{"formula": "Ga1 Sc2 Sn3", "sg": "I41/amd", "xc": "r²SCAN", "remark": "metallic, and in good metals electrons carry most of the heat", "bulk-to-shear modulus ratio": 1.58, "longitudinal sound velocity vL [km s⁻¹]": 4.53, "speed of sound (transverse waves) [km s⁻¹]": 2.65, "average sound speed v_avg [km s⁻¹]": 2.94, "Debye temperature (ΘD) [K]": 312, "minimum lattice thermal conductivity [W/(m·K)]": 0.70}
{"formula": "Ga1 In1 O5 Zn2", "sg": "P63/mmc", "xc": "GW (G0W0 from r2SCAN)", "calculated minimum direct band gap [eV]": 3.53, "Z_VBM": 0.77, "Z(CBM)": 0.83, "calculated band gap including spin-orbit coupling [eV]": 3.51, "calculated minimum direct band gap with spin-orbit coupling [eV]": 3.51, "experiment": "band gap = 3.16 eV (powder, diffuse reflectance), band gap = 3.23 eV (powder, optical gap)"}
{"formula": "Au1 Bi1 Mg4", "sg": "P4/mmm", "xc": "r²SCAN", "interband imaginary permittivity ε″ at 0.5 eV": 20, "interband imaginary permittivity ε″ at 0.75 eV": 17, "interband imaginary permittivity ε″ at 1 eV": 18, "interband imaginary permittivity ε″ at 1.25 eV": 18, "interband imaginary permittivity ε″ at 1.5 eV": 11, "interband imaginary permittivity ε″ at 2 eV": 8.8}
{"formula": "ordered Sr0.8Ca0.2O", "sg": "I4/m", "xc": "r²SCAN", "ΔEf [eV atom⁻¹]": -3.00}
{"formula": "Rb2GaSb2", "sg": "Pnma", "xc": "r2SCAN+rVV10", "energy above the convex hull [meV/atom]": 0.0, "crystal binding energy relative to isolated atoms [eV atom⁻¹]": 2.59, "density ρ [g/cc]": 4.22, "DFT+SOC formation energy [eV atom⁻¹]": -0.538}
{"formula": "Cu3Zn2Ga", "sg": "Cmmm", "xc": "r²SCAN", "remark": "metallic, and in good metals electrons carry most of the heat", "bulk-to-shear modulus ratio": 3.72, "longitudinal sound velocity vL [km s⁻¹]": 4.60, "speed of sound (transverse waves) [km s⁻¹]": 2.05, "average sound speed v_avg [km s⁻¹]": 2.31, "Debye temperature (ΘD) [K]": 295, "minimum lattice thermal conductivity [W/(m·K)]": 0.89}
{"formula": "Cu1 Ti4 Zr1", "sg": "P4/mmm", "xc": "r²SCAN", "shortest Ti–Cu bond length [angstrom]": 2.69, "shortest Ti–Ti distance [angstrom]": 2.82, "shortest Zr–Zr distance [angstrom]": 2.93}
{"formula": "Ir1 Ni1 O6 Pd1", "sg": "P-31c", "xc": "HSE", "size of the largest magnetic moment inside any nickel atomic sphere [μ_B]": 1.67, "size of the largest magnetic moment inside any iridium atomic sphere [μ_B]": 1.11, "size of the largest magnetic moment inside any oxygen atomic sphere [μ_B]": 0.18}
{"formula": "C1 La1 Ni1", "sg": "P-1", "xc": "r²SCAN", "unscreened free-carrier plasma energy ħω_p [eV]": 3.43, "minimum principal-axis bare plasma energy ħω_p,min [eV]": 2.92, "lowest bulk plasmon energy [eV]": 12.97, "fraction of incident sunlight absorbed by an opaque specimen [%]": 54, "light transmittance τv of a 10 nm layer [%]": 31, "hyperbolic bandwidth [eV]": 0.00}
{"formula": "MgP4O11 (magnesium ultraphosphate)", "sg": "Cmce", "xc": "r2SCAN shifted to the HSE06 gap", "RI at 589 nm (along a)": 1.52, "refractive index along the b axis at 589 nm": 1.55, "n (E ∥ c, λ = 589 nm)": 1.55}
{"formula": "Ce1 P2 Y1", "sg": "R-3m", "xc": "r²SCAN", "unscreened free-carrier plasma energy ħω_p [eV]": 2.01, "lowest bulk plasmon energy [eV]": 11.12, "fraction of incident sunlight absorbed by an opaque specimen [%]": 65, "light transmittance τv of a 10 nm layer [%]": 39, "hyperbolic bandwidth [eV]": 0.00, "mean ε2 over 800–2500 nm (interband only, no Drude term)": 4.3}
{"formula": "Co5 Ga1 Sc2 Si2", "sg": "P4/mbm", "xc": "r²SCAN", "N_3d(EF) of Sc in states/(eV·Sc atom)": 0.37, "N_3d(EF) of Co in states/(eV·Co atom)": 0.45, "N_4s(EF) of Ga in states/(eV·Ga atom)": 0.029, "N_4p(EF) of Ga in states/(eV·Ga atom)": 0.20, "N_3p(EF) of Si in states/(eV·Si atom)": 0.16}
{"formula": "ordered YTe0.5Se0.25S0.25", "sg": "P2/m", "xc": "r2SCAN+rVV10", "C_abs/V of a small sphere in water (400–700 nm) [μm²/μm³]": 29, "C_abs/V of a small sphere in water (700–1350 nm) [μm²/μm³]": 8.6}
{"formula": "Cs2 H3 O8 P1 Se1", "sg": "P21/c", "xc": "r²SCAN", "elastic shear modulus [GPa]": 7.2, "elastic modulus [GPa]": 19.3, "Poisson coefficient": 0.34, "density ρ [g/cc]": 3.42, "bulk modulus [GPa]": 20.2, "elastic anisotropy (universal index)": 3.9}
{"formula": "O8 P2 Pu1 Rb3", "sg": "C2/m", "xc": "r²SCAN", "shortest P–O bond length [angstrom]": 1.52, "shortest Pu–O bond length [angstrom]": 2.35, "shortest Rb–O bond length [angstrom]": 2.76}
{"formula": "Mn2 Ni1 S4", "sg": "Fd-3m", "xc": "r²SCAN", "CIELAB lightness": 63, "CIE a*": 5, "CIE b*": -10, "CIE 1976 a,b chroma": 11}
{"formula": "K2TlUCl8", "sg": "P2/m", "xc": "r2SCAN+U", "atomic volume [Å³/atom]": 36.0}
{"formula": "C8H18BrNO2SZn", "sg": "P-1", "xc": "r2SCAN+SOC", "r2SCAN band gap with spin-orbit coupling [eV]": 4.64}
{"formula": "Cr1 Pd1 V1", "sg": "P4/nmm", "xc": "r²SCAN", "reflectance (λ = 450 nm) [%]": 55, "reflectance (λ = 550 nm) [%]": 58, "reflectance (λ = 633 nm) [%]": 58, "reflectance (λ = 650 nm) [%]": 58}
{"formula": "La1 Sc1 Te3", "sg": "Pnma", "xc": "r2SCAN+rVV10", "atomic volume [Å³/atom]": 31.5}
{"formula": "Cr4 Cu1 Ga1 Te8", "sg": "F-43m", "xc": "r2SCAN+rVV10", "site-resolved magnetic moment (Cu) [μ_B]": -0.10, "site-resolved magnetic moment (Cr) [μ_B]": 3.11}
{"formula": "Ga4 Mg1 Y5", "sg": "P4/mmm", "xc": "r²SCAN", "N_4d(EF) of Y in states/(eV·Y atom)": 0.64, "N_4s(EF) of Ga in states/(eV·Ga atom)": 0.047, "N_4p(EF) of Ga in states/(eV·Ga atom)": 0.22}
{"formula": "Cl5 F1 Na6", "sg": "C2/m", "xc": "r²SCAN", "mh at 2° to [100] [m_0]": 2.2, "hole effective mass along the b axis [m_0]": 2.8, "m* of holes at 2° from the normal to (001) [m_0]": 20}
{"formula": "C6H16Br6N4O4Re", "sg": "P-1", "xc": "r2SCAN+rVV10", "electron density-of-states effective mass [m_0]": 3.8, "effective density of states for electrons at T = 300 K [cm^-3]": 1.9e+20, "ΔE to next CB (same spin) [eV]": 0.01, "energy of the opposite-spin conduction band minimum above the CBM [eV]": 0.47, "mh* [m_0]": 6.4, "hole DOS effective mass [m_0]": 5.1}